Calculated properties

C2Cl4N3P (space group Cmcm), +0.75% equibiaxial strain in (010)
functional: r2SCAN+D4
volume per atom: 19.6 Å³/atom

BaSrAl2F10 (space group Imm2)
functional: PET-MAD-S 1.6+D3(BJ) (machine-learned potential)
E_form: -3.88 eV atom⁻¹

LuLaO3 (space group P3m1)
functional: HSE06
calculated minimum direct band gap: 6.061 eV
experimental value: LuLaO3 (Pnma): optical gap = 5.6 eV (at an unstated temperature, on a single crystal)

Ga2CuPS2 (space group I-4m2), [001] axis strained uniaxially by +3%
functional: HSE06
calculated minimum direct band gap: 1.630 eV
hole effective mass (harmonic mean over directions): 0.404 m0

Hg3CdS3Te (space group R3m)
functional: HSE06
calculated band gap: 0.52 eV

PuSb (space group P4/mmm)
functional: PBEsol+SOC
electronic density of states near the Fermi level (within about 0.2 eV): 2.468 states/eV per atom
max. atomic spin moment ms: 5.073 μB
maximum absolute local orbital moment: 2.136 μB
energy per atom referenced to the Pm-3m structure: -0.35 meV atom⁻¹
experimental value: PuSb (Fm-3m): ordered moment = 0.63 μB (for Pu)

Ti2WSi2C5 (space group R3m), 2.5 GPa
functional: PBEsol
electronic density of states near the Fermi level (within about 0.2 eV): 0.331 states/eV per atom

InFe6Sb (space group P4/mmm), +1.2% equibiaxial strain in (001)
functional: LDA
volume per atom: 12.7 Å³/atom

Hf3ZrO8 (space group P-42m)
functional: HSE06
calculated minimum direct band gap: 6.200 eV

Tl2RbAsF6 (space group Fm-3m)
functional: HSE06
calculated band gap: 3.61 eV

Li2IrHg (space group I4/mmm)
functional: PET-OMat-S (machine-learned potential)
C44: 42.90 GPa
ν_VRH: 0.316

AgY (space group Cmcm)
functional: HSE06
remark: without LO-TO splitting
ω_max(Γ): 144 cm-1

La3B2C2N2 (space group C2/m)
functional: PBEsol
electronic density of states near the Fermi level (within about 0.2 eV): 0.223 states/eV per atom

InSbS2 (space group R3m), +1.5% equibiaxial strain in (0001)
functional: rVV10
volume per atom: 27.0 Å³/atom

MgSn4Te5 (space group I4/m)
functional: PBEsol
E_form: -0.38 eV atom⁻¹

Al6CuNi3Pt2 (space group Amm2)
functional: PET-OMat-S (machine-learned potential)
E_form: -0.68 eV atom⁻¹

Cs2SiS3 (space group C2/m), +1% uniaxial strain along [100]
functional: r2SCAN
electron band mass: 1.48 m0

ordered SnS0.75Te0.25 (space group Cmmm), 8 GPa
functional: PBEsol
volume per atom: 22.7 Å³/atom

Zn4SeSTe2 (space group Ama2)
functional: EV93
electron band mass: 0.15 m0

ZnPt2Ca2 (space group Immm)
functional: HSE06
E_form: -0.94 eV atom⁻¹

Sn2NiCoCa (space group I-4m2)
functional: r2SCAN
bulk elastic modulus: 75 GPa

Ta2CoPt2CuAl2 (space group P-4m2)
functional: MACE-MPA-0 (machine-learned potential)
frequency of the lowest Γ-point optical mode (negative values denote imaginary frequencies): -82.00 cm-1

HgSnSeTe (space group P3m1)
functional: rVV10
remark: without LO-TO splitting
ω_max(Γ): 168 cm-1

Y2Si2O7 (space group P21/m), +1% biaxial strain parallel to (010), zero out-of-plane strain
functional: PBEsol
remark: doubtful
hole effective mass (harmonic mean over directions): 4.652 m0

V3Al (space group P4/mmm)
functional: N12
electronic density of states near the Fermi level (within about 0.2 eV): 0.851 states/eV per atom
average band velocity magnitude at EF: 2.536 10⁵ m/s
shear modulus (VRH average): 57.29 GPa
E_VRH: 155.2 GPa
C11: 290.9 GPa
C12: 129.7 GPa

Li8Se3SO16 (space group P2)
functional: r2SCAN
volume per atom: 11.6 Å³/atom

CoTa (space group Pm-3m)
functional: HSE06
remark: not the ground state
calculated band gap: 0.00 eV

ordered In0.5Al0.5Sb (space group Cm), using the GaAlSb2 cell parameters
functional: r2SCAN
calculated band gap: 0.00 eV

PtTiSe2Te2 (space group P3m1), +3% [1-100] uniaxial strain, lateral dimensions fixed
functional: r2SCAN+D3(BJ)
mean NN distance: 2.615 Å
min. Ti–1NN distance: 2.565 Å
d_max from Ti to its first coordination shell: 2.830 Å

YNaK2Cl6 (space group R-3)
functional: LC-ωPBE
strong optical absorption onset E_onset at 10 μm⁻¹: 12.16 eV
589 nm reflectivity: 3.481 %
589 nm refractive index: 1.459
extinction coefficient κ (λ = 589 nm): 0.000
193 nm refractive index: 1.518
extinction coefficient κ (λ = 193 nm): 0.000

C8H5NiS5 (space group P21), at 1.5 GPa
functional: LDA
magnetization M: 0.04 μB per atom

TlSrO6I (space group P312)
functional: optB88-vdW
shear modulus (VRH average): 30.74 GPa
E_VRH: 81.37 GPa
C11: 150.0 GPa
C12: 89.97 GPa
C13: 46.86 GPa